How well do first-principles methods describe Na2Ca3Ta2O9 (R32)?

### Volume
| source | value | notes |
|---|---|---|
| DFT (r2SCAN) | 14 Å³/atom | calculated |
| DFT-PBE | 14.4 Å³/atom | calculated |
| experiment | 13.77 Å³/atom | 293 K, diffraction |